We ran r²SCAN+D3(BJ) on rubidium lead trichloride (R-3, #148) (remark: doubtful: it includes the strain energy of another functional's geometry) and found that its E_f is -1.75 eV per atom.
We ran HSE06 hybrid DFT on BaAu2AlSn (P4/nmm, #129) and found that its D(E) averaged from about 0.2 eV below to about 0.2 eV above E_F is 0.378 states/eV per atom.
When Sn2H2Cl4 (P2_1/c, #14) (at 2 GPa) is calculated with HSE06 hybrid DFT, the calculated electronic band gap is 4.22 eV.
When H4PbAsCl3 (R3) is calculated with DFT-LDA, the volume per atom is 19.0 Å³ per atom.
When TiWPtCu (Pm, #6) is calculated with r2SCAN meta-GGA, the average distance from the Pt site to its first coordination shell is 2.791 Å.
When SrGe2Sb2 (R-3m) is calculated with MACE-MPA-0 (machine-learned potential), the E_f is -0.26 eV per atom.
When SrTaNO2 (P4mm, #99) is calculated with DFT (PBEsol) (remark: doubtful), the total (electronic + ionic) dielectric constant is 50.7. In the lab, SrTaNO2 (alloy, I4/mcm) shows a static permittivity of 80 (film, capacitance).
We ran PET-OMAD-S (machine-learned potential) on PbSnMgSe3 (I4mm, #107) (remark: without LO-TO splitting) and found that its ω_max(Γ) is 245 1/cm.